Computed values

Task: estimate the HSE06 result for CeZn₂Al₂ (space group I4/mmm).
Answer: net magnetic moment 0.20 μB per atom

Task: estimate the r2SCAN result for HfTi₂VSe₈ (space group P2/m).
Answer: net magnetic moment 0.11 μB per atom

Task: estimate the SOGGA result for Fe2Si (space group P-3m1).
Answer: net magnetic moment 0.67 μB per atom

Q: What does BEEF-vdW give for the Ba₂NiN₂ (001) surface (space group I4/mmm) (12.6 Å film)?
A: The net magnetic moment is 0.40 μB per atom.

Task: estimate the r2SCAN+rVV10 result for the Cs₂TlMnCl₆ (110) surface (space group Fm-3m) (11.2 Å film).
Answer: net magnetic moment 0.40 μB per atom

Task: estimate the EV93 result for the NdZnAsO (100) surface (space group P4/nmm) (4.0 Å film).
Answer: net magnetic moment 0.77 μB per atom

Task: estimate the BLYP result for the MgMnAu₂ (110) surface (space group P4/mmm) (6.8 Å film).
Answer: net magnetic moment 1.04 μB per atom

Q: What does r2SCAN give for the (101) surface of PuIn (space group P4/mmm) (10.5 Å film)?
A: The net magnetic moment is 2.88 μB per atom.

Task: estimate the HSE06 result for PuOs₂Si₂ (space group I4/mmm).
Answer: net magnetic moment 0.98 μB per atom

Q: What does r2SCAN give for InFeIr₂O₇ (space group Imma) (remark: not the ground state; doubtful)?
A: The net magnetic moment is 0.27 μB per atom.

Q: What does LDA give for the IrCoGe₂ (110) surface (space group P4/mmm) (6.2 Å film)?
A: The net magnetic moment is 0.06 μB per atom.

Task: estimate the PBEsol result for the Co₃PdNi₆ (010) surface (space group P2₁/m) (7.0 Å film).
Answer: net magnetic moment 0.99 μB per atom

Q: What does r2SCAN give for Sr₂CoReO₆ (space group P2₁/c) (remark: not the ground state)?
A: The net magnetic moment is 0.20 μB per atom.

Q: What does r2SCAN+rVV10 give for the FePd₆Zn₅ (100) surface (space group C2/m) (13.0 Å film)?
A: The net magnetic moment is 0.31 μB per atom.

Q: What does HSE06 give for GdOCl (space group P4/nmm)?
A: The net magnetic moment is 2.33 μB per atom.

Task: estimate the PBEsol result for the (100) surface of YFeB (space group P4/nmm) (12.3 Å film).
Answer: net magnetic moment 0.14 μB per atom

Task: estimate the r2SCAN result for the (010) facet of VO₂ (vanadium dioxide) (space group Cmcm) (10.4 Å film).
Answer: net magnetic moment 0.33 μB per atom

Q: What does PBEsol+U give for PdNiF6 (space group R-3)?
A: The net magnetic moment is 0.25 μB per atom.
Experiment gives PdNiF6 (R-3) a saturation moment per atom of 0.177 μB (LiSbF6 type, 4.2 K, magnetization vs 1/H).

Task: estimate the PBEsol+SOC result for the Mg₂NiO₃ (11-20) surface (space group P-3m1) (4.5 Å film).
Answer: net magnetic moment 0.22 μB per atom

Task: estimate the LDA result for MnSnS₄ (space group P2/m).
Answer: net magnetic moment 0.47 μB per atom

Task: estimate the PBEsol+SOC result for the BaNd₂CoO₅ (100) surface (space group Immm) (3.7 Å film).
Answer: net magnetic moment 0.91 μB per atom

Task: estimate the PBEsol result for a 2D form of 1T-chromium ditelluride (1 layer).
Answer: net magnetic moment 0.80 μB per atom

Task: estimate the r2SCAN+rVV10 result for cubic perovskite SrFeO3 (space group Pm-3m).
Answer: net magnetic moment 0.78 μB per atom
As measured, it has a saturation moment per atom of 0.7 μB (in a saturating field, 4 K, pulsed-field magnetization along [111]).

Task: estimate the PBEsol result for the (0001) surface of NbCo3 (space group R-3m) (20.5 Å film).
Answer: net magnetic moment 0.24 μB per atom

Task: estimate the rVV10 result for VSnS₄ (space group P2/c).
Answer: net magnetic moment 0.16 μB per atom

Task: estimate the r2SCAN result for a (010) surface slab of RbCo₃O₆ (about 13 Å thick (on the ordered crystal's own axes), with Rh for the outermost Co).
Answer: net magnetic moment 0.20 μB per atom

Q: What does r2SCAN+D3(BJ)-ATM give for the VW (100) surface (space group Cmmm) (10.7 Å film)?
A: The net magnetic moment is 0.36 μB per atom.

Task: estimate the MS0 result for the (100) surface of UIrSi3 (space group I4mm) (6.2 Å film).
Answer: net magnetic moment 0.51 μB per atom

Q: What does r2SCAN+rVV10 give for the (11-20) surface of TlMnSbI6 (space group P312) (3.8 Å film)?
A: The net magnetic moment is 0.56 μB per atom.

Task: estimate the SOGGA result for Ir₂Co (space group C2/m).
Answer: net magnetic moment 0.59 μB per atom

Q: What does LDA give for the VCoAs (001) surface (space group Pnma) (6.8 Å film)?
A: The net magnetic moment is 0.18 μB per atom.

Q: What does PBEsol give for Co3Cu (space group Pmmn)?
A: The net magnetic moment is 1.24 μB per atom.